Within r²SCAN+rVV10, orthorhombic CsTc3Te3 in #71 is found to have a calculated energy band gap of 0.00 eV.
monoclinic CdGe2O5 in #15 was studied in r2SCAN meta-GGA, where its calculated energy band gap equals 2.44 eV.
Experiment gives Zn2PN3 (Cmc21) a band gap of 4.2 eV (powder, N K-edge X-ray emission and absorption spectroscopy). Within DD-RSH-CAM with spin-orbit coupling, wurtzite-derived Zn2PN3 is found to have a calculated energy band gap of 4.80 eV.
Within r2SCAN meta-GGA, orthorhombic Ag2SeO4 in #70 is found to have a calculated energy band gap of 0.91 eV.
Experimentally, Al0.5In0.5N (alloy, wurtzite, P63mc) has an optical gap of 2.56 eV (film, sputtered on sapphire, degenerate n-type 10^20-10^21 cm-3, Burstein-Moss shifted). InAlN2 in Pmc21 was studied in HSE06 hybrid DFT, where its calculated energy band gap equals 2.54 eV.
Within HSE06 hybrid DFT, orthorhombic SrMgSi in #62 is found to have a calculated energy band gap of 0.36 eV.
Within r²SCAN+D4, rhombohedral AgCSO3F3 in #148 is found to have a calculated energy band gap of 3.34 eV.
Within HSE06 hybrid DFT, rhombohedral ordered CsRb2Sb0.5P0.5 in #166 is found to have a calculated energy band gap of 1.55 eV.